{"formula": "monoclinic CoRu₅Sn₆ intermetallic", "sg": "C2/m", "case": "biaxial ε_∥ = -1.2%, (001) plane", "xc": "DFT-HSE06", "remark": "doubtful: the reference from which the result counts may be unsound", "E_strained − E_unstrained [meV atom⁻¹]": -18.72}
{"formula": "tetragonal Ta₄TiVFe₂ intermetallic", "sg": "P4/mmm", "xc": "MACE-MPA-0 (machine-learned potential)", "elastic stiffness coefficient c44 [GPa]": 71.42, "ν_H": 0.353, "polycrystalline longitudinal sound velocity [km s⁻¹]": 4.963, "polycrystalline shear wave velocity [km s⁻¹]": 2.363, "Debye temperature from elastic wave velocities [K]": 316.8}
{"formula": "orthorhombic Ti₂Co₃Al intermetallic", "sg": "Cmmm", "xc": "DFT-r2SCAN", "total magnetic moment per atom [Bohr magnetons per atom]": 0.33}
{"formula": "monoclinic ordered Ba₀.₅Sr₀.₅Nb₂O₆", "sg": "P2/m", "case": "biaxial ε_∥ = -2.4%, (100) plane", "observed": "unstrained Ba0.5Sr0.5Nb2O6 (tetragonal tungsten bronze, P4bm): band gap 3.26 eV (ceramic, spectroscopic ellipsometry)", "xc": "DFT-HSE06", "calculated energy band gap [eV]": 4.40}